DFT results

compound; symmetry; system; theory; remark; result; lab value
pyrite platinum dinitride; -; +1.6% biaxial strain parallel to (001), zero out-of-plane strain; WC; -; computed lowest direct bandgap 1.530 eV; -
HfRuGe; Pnma; -1% biaxial strain in the (100) plane; SOGGA; -; density of states within about 0.4 eV of the Fermi energy 0.456 states/eV per atom; -
TaNbW2Co8; P3m1; -; BEEF-vdW; -; computed bandgap 0.00 eV; -
NiIr2Se4; C2/m; -0.8% uniaxial strain along [001]; PBEsol; -; "density of states within about 0.2 eV of the Fermi energy 0.700 states/eV per atom; strain energy Es 0.312 meV atom⁻¹; stress along the uniaxial loading direction (positive for tension) -0.739 GPa"; -
Ni5GeAs; P4/mmm; -; PBEsol; -; "elastic stiffness constant C33 240.9 GPa; elastic stiffness constant C44 97.72 GPa; Voigt-Reuss-Hill Poisson ratio ν_VRH 0.349; isotropic aggregate VP 5.684 km s⁻¹; vt (polycrystal) 2.734 km s⁻¹; θD from elastic constants 401.9 K"; -
Ba2ZnO3; Immm; -1% uniaxial strain along [100]; r2SCAN; -; me* 0.61 m_e; -
Sc4ZrS; C2/c; -; r2SCAN; -; "min. S–1NN distance 2.479 Å; longest S–neighbour distance in the first coordination sphere 2.547 Å"; -
argutite (germanium(IV) oxide); -; +1% [100] uniaxial strain; PBEsol; -; "strain energy Es 0.469 meV atom⁻¹; stress along the uniaxial loading direction (positive for tension) 1.806 GPa"; -
Tl2GeBr3Cl2I; Cm; -; DD-r²SCANH; -; computed bandgap 1.78 eV; -
MnCo2InN; P4/mmm; -; LDA; doubtful: it includes the strain energy of another functional's geometry; formation energy from the elements -0.24 eV/atom; -
BeHgGe2P4; I-4; -; PBEsol; -; formation energy from the elements -0.11 eV/atom; -
MnPd5Si; P4/mmm; +3.6% biaxial strain parallel to (001), zero out-of-plane strain; PBEsol+DMFT; -; computed bandgap 0.00 eV; -
NbCo2Cu; I4/mmm; lattice fixed to that of MoCo2Cu; optB86b-vdW; -; "density of states within about 0.2 eV of the Fermi energy 0.921 states/eV per atom; Fermi-surface average of vF 2.795 10⁵ m/s; maximum atom-resolved spin moment 0.000 μ_B"; -
W16AgAu; C2/m; -; PET-MAD-S 1.6 (machine-learned potential); -; volume per atom 16.1 A^3/atom; -
C26H10N4; P-1; at 8 GPa; LDA; -; volume per atom 7.8 A^3/atom; C26H10N4 (P-1) at ambient pressure: volume = 12.45 Å³/atom (100 K, diffraction)
Ti3Rh2Cu2Al; Pmm2; +2.4% (001) biaxial strain; r2SCAN; -; "unit-cell parameter a 4.447 Å; unit-cell parameter b 4.517 Å; unit cell dimension c 5.881 Å; crystal density 7.078 g cm⁻³; average nearest-neighbor distance 2.515 Å; min. Ti–1NN distance 2.473 Å"; -
NiPt3; Pm-3m; lattice fixed to that of NiCd3; PBEsol; -; computed bandgap 0.00 eV; -
Si5C3; P-4m2; -; r2SCAN; -; "crystal density 2.744 g cm⁻³; average nearest-neighbor distance 2.015 Å; unit-cell parameter a 3.290 Å; unit cell dimension c 9.866 Å; d_avg (Si site to first-shell neighbours) 2.169 Å"; -
HfTaVN3; P3m1; -; WC; -; density of states within about 0.2 eV of the Fermi energy 0.572 states/eV per atom; -
La2PtCuAl4; Amm2; -; LDA; -; volume per atom 19.9 A^3/atom; -
Ag5Ga3; C2/m; -; HSE06; -; computed bandgap 0.00 eV; -
Al7AsSb6; I-4m2; -; PET-OMAD-S (machine-learned potential); without LO-TO splitting; highest-frequency Γ mode without LO–TO splitting 341 cm-1; -
Nb2CrMn3Ni6; C2/m; lattice fixed to that of Nb2CrMn3Ru6; HSE06; -; magnetization M 1.76 Bohr magnetons per atom; -
ordered CsCuCdSe1.5S0.5; Cm; +0.75% [100] uniaxial strain; r2SCAN; -; volume per atom 29.5 A^3/atom; -
alpha-sodium monouranate; -; strained +3% in shear between [100] and [010]; HSE06; -; computed bandgap 3.86 eV; -
C10H12N2O8Se2; P-1; lattice fixed to that of C10H12N2O8S2; r²SCAN+D3(BJ); -; computed bandgap 3.99 eV; -
TiBrI2; Ama2; +2% [010] uniaxial strain; r²SCAN+D3(BJ); -; computed bandgap 0.00 eV; -
ordered In0.5Al0.5P0.5As0.5; P3m1; -; SevenNet-0 (machine-learned potential); -; "Voigt–Reuss–Hill shear modulus 26.40 GPa; VRH-averaged elastic modulus E 69.80 GPa; elastic stiffness constant C11 101.1 GPa; elastic stiffness constant C12 50.45 GPa; elastic stiffness constant C13 42.76 GPa; elastic stiffness constant C33 113.6 GPa"; -
CsCdP3O6; R3; -; PBEsol; -; K0 40 GPa; -
Ru2Ni3Ag3; Pmm2; -; SevenNet-l3i5 (machine-learned potential); -; formation energy from the elements 0.45 eV/atom; -
Mg4LaAl3; P4/mmm; -; PBEsol; -; formation energy from the elements -0.10 eV/atom; -
C18H12N4; P-1; at 0.5 GPa; PBEsol+D3; doubtful; hole effective mass mh* harmonically averaged over directions 0.709 m_e; -